First-principles data

[PBEsol] CrW2Ta2Ti in C2/m: B_0 = 239 GPa
[PBE] SnMg2SiO6 in R3, biaxial ε_∥ = -1.5%, (0001) plane: strain along the (0001) plane normal = 0.818 %
[rVV10] CsCl-type AlRu: V/N = 13.8 Å³ per atom [experimental value: volume = 13.39 Å³/atom (diffraction)]
[PBE] W4N3 in I4/mmm, cell parameters taken from Nb4N3: density of electronic states g(E) within roughly 0.2 eV on either side of the Fermi level = 0.850 states/eV per atom
[PW91] RuV2TiO6 in R3: net magnetization = 0.40 μB/atom
[LDA] WMoAl10 in P312, +1% uniaxial strain along [1-100], other dimensions held: density of electronic states g(E) within roughly 0.4 eV on either side of the Fermi level = 0.198 states/eV per atom
[PET-OMat-S (machine-learned potential)] Cu2PbO2 in C2/c, -0.75% biaxial strain in the (001) plane: V/N = 15.4 Å³ per atom [experimental value: unstrained Cu2PbO2 (C2/c): volume = 15.08 Å³/atom (diffraction)]
[PBE] Zr3TiN4 in R-3m, +3.6% shear strain between [1-100] and [0001]: mean nearest-neighbour distance = 2.227 Å, minimum first-shell distance around Zr = 2.255 Å, d_max from Zr to its first coordination shell = 2.322 Å
[PBE] Cd2AsCl in P3m1: V/N = 31.1 Å³ per atom
[PBEsol] AlGaSc2O6 in P-6m2, under uniaxial strain of +0.8% in the [0001] direction: unit-cell parameter a = 3.247 Å, unit-cell parameter c = 11.70 Å, ρ = 4.394 g/cc, mean nearest-neighbour distance = 1.943 Å, minimum first-shell distance around Ga = 1.874 Å, d_max from Ga to its first coordination shell = 1.979 Å
[PBEsol] Pb2Co3Fe3C2 in Pmmm: unit-cell parameter a = 3.847 Å, lattice parameter b = 3.864 Å, unit-cell parameter c = 7.732 Å, ρ = 11.31 g/cc, mean nearest-neighbour distance = 2.087 Å
[Stillinger-Weber (force field)] MoSe2, sheet, +1% uniaxial strain along a shortest lattice vector: lowest optical phonon frequency at Γ (imaginary shown as negative) = 166.5 cm⁻¹